When Cr3Mn3Zn2C2 (P4mm) is calculated with MACE-MPA-0 (machine-learned potential), the elastic stiffness coefficient c44 is 79.09 GPa. When trigonal BaMg2Bi2 (#164) (at the lattice parameters of BaMg2Sb2) is calculated with MACE-MPA-0 (machine-learned potential), the elastic stiffness coefficient c44 is 28.50 GPa, the Poisson's ratio (Voigt–Reuss–Hill average) is 0.290, the speed of sound (longitudinal, polycrystalline) is 3.504 km s⁻¹, the transverse elastic wave velocity in the polycrystal is 1.906 km s⁻¹ and the Debye temperature from elastic wave velocities is 198.0 K. When rhombohedral YSc3AlN5 (#160) is calculated with MACE-MPA-0 (machine-learned potential), the elastic stiffness coefficient c44 is 130.5 GPa, the Poisson's ratio (Voigt–Reuss–Hill average) is 0.221, the speed of sound (longitudinal, polycrystalline) is 8.918 km s⁻¹, the transverse elastic wave velocity in the polycrystal is 5.339 km s⁻¹ and the Debye temperature from elastic wave velocities is 778.3 K. We ran WC on cubic Al (#225) and found that its elastic stiffness coefficient c44 is 34.92 GPa, its Poisson's ratio (Voigt–Reuss–Hill average) is 0.333, its speed of sound (longitudinal, polycrystalline) is 6.721 km s⁻¹, its transverse elastic wave velocity in the polycrystal is 3.366 km s⁻¹ and its Debye temperature from elastic wave velocities is 442.8 K. When it is measured, the C44 is 28 GPa (fcc, single crystal, 300 K, literature measurements), the Poisson's ratio is 0.33 (fcc), the longitudinal speed of sound is 6374 m/s, or 6.374 km/s (293 K), the transverse speed of sound is 3.1 km/s (torsion wave in bar) and the Debye temperature is 428 K (fcc).